With DFT (PBEsol), we obtain for Au₂In in P6₃/mmc an atomic volume of 19 A^3/atom.
Calculations on Sr₃Al₃Ge₂TaO₁₄ in P321 with HSE06 hybrid DFT yield an atomic volume of 13 A^3/atom.
With r2SCAN meta-GGA, we obtain for NbW₂O₆ in P4₂/mnm an atomic volume of 11 A^3/atom.
In experiments on TiTe (P63/mmc), the volume is 20.34 Å³/atom (diffraction). With r2SCAN meta-GGA, we obtain for NiAs-type TiTe an atomic volume of 21 A^3/atom.
Calculations on MgZn₂O₃ in I4̄m2 ((110) in-plane biaxial strain of +1%) with rigid-ion Morse (force field) yield an atomic volume of 12 A^3/atom.
With r2SCAN meta-GGA, we obtain for V₃W in Immm an atomic volume of 14 A^3/atom.
With HISS+SOC, we obtain for Ba₂IrO₄ in I4/mmm ((001) in-plane biaxial strain of +2%) an atomic volume of 16 A^3/atom.
Calculations on TiInF₆ in R3̄m with SevenNet-l3i5 (machine-learned potential) yield an atomic volume of 13 A^3/atom.
With HSE06 hybrid DFT, we obtain for Pb₄CdS₄Se in R3m an atomic volume of 26 A^3/atom.
In experiments on C8H7BrO2Ru (P-1) at ambient pressure, the volume is 12.71 Å³/atom (298 K, diffraction). With HSE06+D3(BJ), we obtain for C8H7BrO2Ru in P-1 (at 6 GPa) an atomic volume of 9 A^3/atom.
With HSE06 hybrid DFT, we obtain for Ga3AlP2As2 in Fmm2 (+1.5% biaxial strain in the (100) plane) an atomic volume of 22 A^3/atom.
When MnB2 (P6/mmm) is measured, the volume is 7.92 Å³/atom (diffraction). Calculations on MnB₂ in Pmmn with PET-OMat-S (machine-learned potential) yield an atomic volume of 8 A^3/atom.
Calculations on K4Pt2Te3Se in Cm with MACE-MPA-0 (machine-learned potential) yield an atomic volume of 32 A^3/atom.
Calculations on LaHgPb in P63mc with HSE06 hybrid DFT yield an atomic volume of 29 A^3/atom.
With HSE06 hybrid DFT, we obtain for Ca₂Sc₃Se₆ in C2/m an atomic volume of 24 A^3/atom.
With vdW-DF-C09, we obtain for 1T-HfS₂ (uniaxially strained by +1% along [0001]) an atomic volume of 22 A^3/atom.
Calculations on GeSi5 in P2/c with HSE06 hybrid DFT yield an atomic volume of 21 A^3/atom.
With DFT (PBEsol), we obtain for NbMoW₅ in Cm ((001) in-plane biaxial strain of -3%) (remark: doubtful: it relaxed to a cell whose proportions differ from the given one's by over 8%) an atomic volume of 15 A^3/atom.
With PBEsol+D3, we obtain for Cu₂PbAs₂ in I4̄2d an atomic volume of 21 A^3/atom.
Calculations on C₃H₁₂TlN in R3m (at 3 GPa) with HSE06+D3 yield an atomic volume of 9 A^3/atom.
Calculations on Ru₆Rh₄CuNi in P3m1 with r2SCAN meta-GGA yield an atomic volume of 13 A^3/atom.
Experiment gives ZnS (P63mc) a volume of 19.81 Å³/atom (diffraction). With r2SCAN+D3(BJ), we obtain for rock salt ZnS an atomic volume of 16 A^3/atom.
Calculations on ZrW₂AlC₂ in P6₃/mmc with r2SCAN meta-GGA yield an atomic volume of 13 A^3/atom.
With DFT (PBEsol), we obtain for Rb6O2ClBr in Cmmm an atomic volume of 31 A^3/atom.
With DFT (PBEsol), we obtain for ordered Y₂Sn₂.₅Ge₀.₅ in C2/m an atomic volume of 26 A^3/atom.
When unstrained Mg2SiO4 (Pnma) is measured, the volume is 10.36 Å³/atom (295 K, diffraction). Calculations on Mg₂SiO₄ in P3̄m1 (uniaxially strained by -0.75% along [11̄00]) with PET-OMAD-S (machine-learned potential) yield an atomic volume of 10 A^3/atom.
Calculations on VPd₅ in Cmmm ((100) in-plane biaxial strain of -1.6%) with MEAM (force field) yield an atomic volume of 14 A^3/atom.
With r2SCAN meta-GGA, we obtain for ordered Mg₀.₂₅Hg₀.₂₅Zn₀.₅Te₀.₂₅Se₀.₇₅ in P1 an atomic volume of 27 A^3/atom.
With DFT (PBEsol), we obtain for LuNiPb in P6₃mc (at 2 GPa) an atomic volume of 19 A^3/atom.
When In2Si2O7 (C2/m) is measured, the volume is 11.89 Å³/atom (300 K, diffraction). Calculations on In₂Si₂O₇ in P2₁/m with SevenNet-0 (machine-learned potential) yield an atomic volume of 12 A^3/atom.
With r2SCAN meta-GGA, we obtain for InAg₂Sn₄ in C2/m an atomic volume of 25 A^3/atom.
With PET-OMat-S (machine-learned potential), we obtain for ordered Mg₀.₇₅Hg₀.₂₅Te₀.₂₅Se₀.₇₅ in Imm2 an atomic volume of 30 A^3/atom.